First-principles data

We ran DFT (r2SCAN) on ScRhIr2B (P4/mmm) and found that its calculated electronic band gap is 0.00 eV.
When Sc5TaC4 (C2/m) is calculated with DFT (r2SCAN), the elastic modulus c11 is 296 GPa, the elastic modulus c12 is 65.8 GPa, the elastic modulus c13 is 52.1 GPa, the elastic modulus c22 is 298 GPa, the elastic modulus c23 is 63.4 GPa and the elastic modulus c33 is 241 GPa.
When P4ON6 (Pnnm) is calculated with DFT (r2SCAN), the Bader volume averaged over P sites is 3.4 Å³, the Bader volume averaged over O sites is 15.2 Å³ and the Bader volume averaged over N sites is 18.0 Å³.
In the lab, K2Cr2HAsO10 (P31) shows a volume of 15.61 Å³/atom (296 K, diffraction). We ran DFT (r2SCAN) on K2Cr2HAsO10 (P3221) and found that its V/N is 15.2 A^3/atom.
We ran DFT (r2SCAN) on CsNaHg2F8 (P-1) and found that its Na quadrupolar coupling magnitude is 0.954 MHz and its max. NQR freq. (Na) is 0.536 MHz.
When TlAgCuBr3 (P21/m) is calculated with r²SCAN+rVV10, the number of 6s electrons per thallium atom in filled states is 1.9, the normalized first moment of the occupied Tl 6s projected density of states about the VBM is -4.49 eV, the number of 6p electrons per thallium atom in filled states is 0.9, the number of 4d electrons per silver atom in filled states is 9.9, the normalized first moment of the occupied Ag 4d projected density of states about the VBM is -2.64 eV and the number of 3d electrons per copper atom in filled states is 9.8.
We ran DFT (r2SCAN) on Sc2Pd5Ag (Pbam) and found that its Bader volume averaged over Sc sites is 10.0 Å³, its Bader volume averaged over Pd sites is 18.1 Å³ and its Bader volume averaged over Ag sites is 17.2 Å³.
When C12H8F2OS (P-1) is calculated with r²SCAN with spin–orbit coupling, the energy separation of the spin-split valence bands is 0.00 meV, the valence-band spin-splitting strength α_v is 0.00 eV Å, the CB spin splitting is 0.00 meV and the k-linear conduction-band spin-splitting coefficient is 0.00 eV Å.
We ran DFT (r2SCAN) on Ca3Ni4Zn2 (C2/m) and found that its worst-axis ρ_0λ is 23.5 ×10⁻¹⁶ Ω m².
We ran DFT (r2SCAN) on Ca2ZnGa7 (P-4m2) and found that its shortest Ga–Ga distance is 2.45 angstrom, its d_NN(Zn–Ga) is 2.57 angstrom and its d_NN(Ca–Ga) is 3.24 angstrom.
We ran DFT (r2SCAN) on Ca3WO6 (P21/c) and found that its effective mass of holes at 7° to the ab-plane normal is 3.0 m0, its m*_h,b is 8.6 m0 and its effective mass of holes at 7° to the a-axis is 12 m0.
We ran DFT (r2SCAN) on SrAu5Ge2 (Immm) and found that its Bader volume averaged over Sr sites is 19.2 Å³, its Bader volume averaged over Au sites is 22.6 Å³ and its Bader volume averaged over Ge sites is 16.5 Å³.
We ran DFT (r2SCAN) on the 119Sn Mössbauer spectrum of CoGaSn2Te (P4/mmm) and found that its chemical isomer shift of tin relative to SnO2 or CaSnO3 is 2.71 mm/s, its quadrupole splitting (QS) at the Sn site is 4.23 mm/s, its principal component of the electric field gradient at the tin site is -51.0 ×10²¹ V/m² and its quadrupole asymmetry parameter for tin is 0.08.
We ran DFT (r2SCAN) on Sc3TlB (Pm-3m) and found that its number of 3d electrons per scandium atom in filled states is 1.7, its barycentre of the filled part of the Sc 3d band referenced to the Fermi energy is -1.20 eV, its number of 6s electrons per thallium atom in filled states is 1.4, its barycentre of the filled part of the Tl 6s band referenced to the Fermi energy is -6.28 eV, its number of 6p electrons per thallium atom in filled states is 2.9 and its barycentre of the filled part of the Tl 6p band referenced to the Fermi energy is -1.06 eV.
We ran DFT (r2SCAN) on Ca2InSbO6 (P21/c) and found that its elastic modulus c44 is 91.6 GPa, its elastic modulus c55 is 73.3 GPa, its elastic modulus c66 is 78.2 GPa, its elastic modulus c15 is 0.4 GPa, its elastic modulus c25 is -5.8 GPa and its elastic modulus c35 is 9.2 GPa.
When Ba2ScCmO6 (Fm-3m) is calculated with DFT (r2SCAN), the principal component of the electric field gradient at the barium site is -1.11 ×10²¹ V/m², the quadrupole asymmetry parameter for barium is 0.00, the Ba quadrupolar coupling magnitude is 6.34 MHz, the max. NQR freq. (Ba) is 3.17 MHz, the principal component of the electric field gradient at the scandium site is 1.91 ×10²¹ V/m² and the quadrupole asymmetry parameter for scandium is 0.00.
We ran r²SCAN with spin–orbit coupling on Ba2PCl (R-3m) and found that its energy separation of the spin-split valence bands is 0.00 meV, its valence-band spin-splitting strength α_v is 0.00 eV Å, its CB spin splitting is 0.00 meV and its k-linear conduction-band spin-splitting coefficient is 0.00 eV Å.
When Ta6CoAl2 (P-62m) is calculated with DFT (r2SCAN), the tantalum 5d density of states at the Fermi energy per eV per tantalum atom is 0.55, the cobalt 3d density of states at the Fermi energy per eV per cobalt atom is 0.52 and the aluminum 3p density of states at the Fermi energy per eV per aluminum atom is 0.099.
We ran r²SCAN+U on A-site-ordered perovskite SmCu3Mn4O12 and found that its ⟨q_Bader⟩(Sm) is 2.21 e, its ⟨q_Bader⟩(Cu) is 1.22 e, its ⟨q_Bader⟩(Mn) is 1.97 e and its ⟨q_Bader⟩(O) is -1.15 e.
When K4Np3PuS8 (R-3m) is calculated with r²SCAN+rVV10, the absolute value of the spin moment μ_S at the Np site (SOC included) is 3.50 μB, the absolute value of the spin moment μ_S at the Pu site (SOC included) is 4.62 μB and the total spin mag. moment incl. SO coupling is 16.48 μB per formula unit.
When MgCrSi2O6 (P21/c) is calculated with r²SCAN+U, the E_above_hull is 74 meV per atom and the ρ_calc is 3.45 g/cm³.
We ran DFT (r2SCAN) on ScZrAg6 (Pmm2) and found that its unscreened Drude ħω_p is 3.72 eV, its lowest unscreened intraband plasma energy over electric-field directions is 3.22 eV, its energy of the lowest-lying plasmon is 9.98 eV, its plasmonic FOM (−Re ε/Im ε) at 633 nm is 0.16, its absorptance averaged over the solar spectrum in the opaque limit is 42 % and its luminous transmittance of a 10 nm thick film is 33 %.
When Nb4Mo3Ir (Pmmm) is calculated with DFT (r2SCAN), the worst-axis ρ_0λ is 11.3 ×10⁻¹⁶ Ω m².
When TlInBi (P-6m2) is calculated with r²SCAN+rVV10, the λ_dip (reflectance) is 610 nm and the reflectance R(λ_dip) is 63 %.
We ran DFT (r2SCAN) on ScHf3 (Pmm2) and found that its average interband dielectric loss factor ε″ over the 800–2500 nm band is 33.
When Ca2In9Ga (P4/mmm) is calculated with DFT (r2SCAN), the number of 5s electrons per indium atom in filled states is 1.3, the barycentre of the filled part of the In 5s band referenced to the Fermi energy is -4.92 eV, the number of 5p electrons per indium atom in filled states is 2.0, the barycentre of the filled part of the In 5p band referenced to the Fermi energy is -3.06 eV, the number of 4s electrons per gallium atom in filled states is 1.5 and the barycentre of the filled part of the Ga 4s band referenced to the Fermi energy is -4.72 eV.
When PbMgCdCl6 (P-31c) is calculated with hybrid DFT (HSE06), the calculated electronic band gap is 4.82 eV.
We ran hybrid DFT (HSE06) on AgNiTiS3 (P21/m) and found that its calculated E_g^dir is 1.11 eV.
When NiCuSb2 (P-3m1) is calculated with DFT (r2SCAN), the Cu quadrupolar coupling magnitude is 20.0 MHz, the max. NQR freq. (Cu) is 10.0 MHz, the principal component of the electric field gradient at the antimony site is 6.95 ×10²¹ V/m², the quadrupole asymmetry parameter for antimony is 0.00, the Sb quadrupolar coupling magnitude is 91.2 MHz and the max. NQR freq. (Sb) is 27.4 MHz.
We ran DFT (r2SCAN) on LiLaZn2H8 (P-3) and found that its average electron effective mass is 1.40 m0.
We ran r²SCAN+rVV10 on K8I4BrCl3 (R-3m) and found that its V/N is 36.9 A^3/atom.
We ran DFT (r2SCAN) on Pd12Ag3Ge (P4/mmm) and found that its plasma energy ħω_p is 4.62 eV, its root-mean-square Fermi velocity is 3.49 ×10⁵ m/s, its ρλ is 9.87 ×10⁻¹⁶ Ω m², its lowest Drude plasma frequency is 4.59 eV, its ħω_p (max) is 4.64 eV and its ρλ product along the best axis is 9.68 ×10⁻¹⁶ Ω m².